Rb2MnS2 (Ibam), neutral Mn vacancy, 30-atom cell, from the pure elements
functional: PET-OMat-S (machine-learned potential)
remark: not the ground state
formation enthalpy: 1.18 eV

Mo6IrCu (P4/mmm, No. 123), tungsten substitutional on molybdenum (W_{Mo}) (next to 4 Ir and 8 Mo), W doping level: 4.17%
functional: PBE
cell parameter a: 3.925 Å
unit-cell edge length c: 7.869 Å
doped-site bond distance d_avg, averaged over the 12 nearest neighbours: 2.795 Å
relative variation of the volume per atom: 0.049 %

tetragonal WSi2 (001) surface, slab thickness = 11.7 Å
functional: PBE
remark: doubtful: it includes the strain energy of another functional's geometry
specific surface energy: 2.53 J/m2

LaRu2Si2 (I4/mmm), (101) surface, 11.7 Å film
functional: SevenNet-l3i5 (machine-learned potential)
specific surface energy: 1.91 J/m2

B27 TiSi
functional: LDA
electronic DOS in a window of about ±0.2 eV centered on the Fermi energy: 0.294 states/eV per atom

ordered GaSe0.875S0.125 (P3m1, No. 156), neutral selenium monovacancy (V_{Se}) (site 4 of 7), 48-atom host supercell
functional: PBE+D3(BJ)
theoretical maximum gap around the Fermi energy: 0.377 eV
theoretical gap between the highest occupied and lowest unoccupied levels: 0.377 eV

ordered W0.5Mo0.5Se2 (Pmma, No. 51), freestanding sheet, 1-layer slab
functional: HSE06@PBE
theoretical smallest direct gap: 2.064 eV
measured: bulk W0.5Mo0.5Se2 (alloy, P63/mmc): smallest direct gap = 1.6 eV (80 K, reflectance)

ordered CoGe0.5Si0.5 (001) surface (P2_1, No. 4), slab thickness = 4.5 Å
functional: PBE
work function φ: 4.59 eV

rhombohedral Sb (R-3m), neutral Sb interstitial, 32-atom cell, from the pure elements
functional: SevenNet-0 (machine-learned potential)
formation enthalpy: 1.77 eV

CoAgAl2 (110) surface (P4/mmm, No. 123), slab thickness = 8.1 Å
functional: PET-OMat-S (machine-learned potential)
specific surface energy: 1.33 J/m2

NiSi (110) surface (Pmmn, No. 59), slab thickness = 4.4 Å
functional: PBEsol
mean distance to the closest neighbouring atom: 2.317 Å
film thickness (nucleus to nucleus): 2.188 Å
minimum distance between any two atoms: 2.317 Å

zinc-blende TaC
functional: PBEsol
cell parameter a: 4.793 Å
density: 11.64 g/cc
mean distance to the closest neighbouring atom: 2.075 Å
minimum distance between any two atoms: 2.075 Å
measured: TaC (cubic, Fm-3m): density = 14.5 g/cm³ (293 K)

CoCuAl2 (110) surface (P4/mmm, No. 123), slab thickness = 8.0 Å
functional: PBEsol
specific surface energy: 1.79 J/m2

ZrSSe (Cm, No. 8), freestanding sheet, 1-layer slab
functional: rVV10
electron affinity (EA): 5.29 eV

Li2ScInO4 (100) surface (I-4m2, No. 119), slab thickness = 8.5 Å
functional: r²SCAN
specific surface energy: 0.96 J/m2

NiAl, (110)-oriented slab, approximately 8 Å thick, with Si on the outermost Al sites
functional: LDA
theoretical bandgap: 0.00 eV

hcp Mn (0001) surface (P6_3/mmc, No. 194), slab thickness = 12.0 Å
functional: LDA
remark: doubtful
work function φ: 5.01 eV
measured: Mn (I-43m): work function = 4.1 eV (photoelectric)

D03 Fe3Ni
functional: WC
electronic DOS in a window of about ±0.4 eV centered on the Fermi energy: 1.170 states/eV per atom
near-E_F spin polarization: -46.93 %
highest spin moment of any atom: 2.610 μB

rutile-type SiO2 (100) surface, slab thickness = 16.9 Å
functional: PBE
specific surface energy: 0.98 J/m2
measured: SiO2 (amorphous): mean surface energy = 0.27 J/m² (surface enthalpy)

zinc-blende GaN (F-43m), (110) surface, 4.8 Å film
functional: PBEsol+D3
remark: doubtful: it includes the strain energy of another functional's geometry
specific surface energy: 2.38 J/m2

GaAlO3 (P1), neutral Ga vacancy (4-fold site), 30-atom cell, from the pure elements
functional: SevenNet-l3i5 (machine-learned potential)
formation enthalpy: 8.93 eV

ordered ZnS0.6Se0.4 (I-4m2, No. 119), gallium substitutional on zinc (Ga_{Zn}) (next to 4 S), sublattice concentration 1/25
functional: PBEsol+D3(BJ)
remark: doubtful: the moment doesn't fit the electron count, so bands are partly filled on this k-mesh
net spin magnetisation per cell: 0.750 μB
highest spin moment of any atom: 0.210 μB

ScCu2AlO4 (C2/m), neutral Al-on-Sc antisite, 32-atom cell, from the pure elements
functional: PET-OMAD-S (machine-learned potential)
formation enthalpy: 1.24 eV

α-CdSO4 (Pmn21)
functional: PBEsol
volume per atom: 12.3 Å³ per atom
measured: volume = 12.12 Å³/atom (diffraction)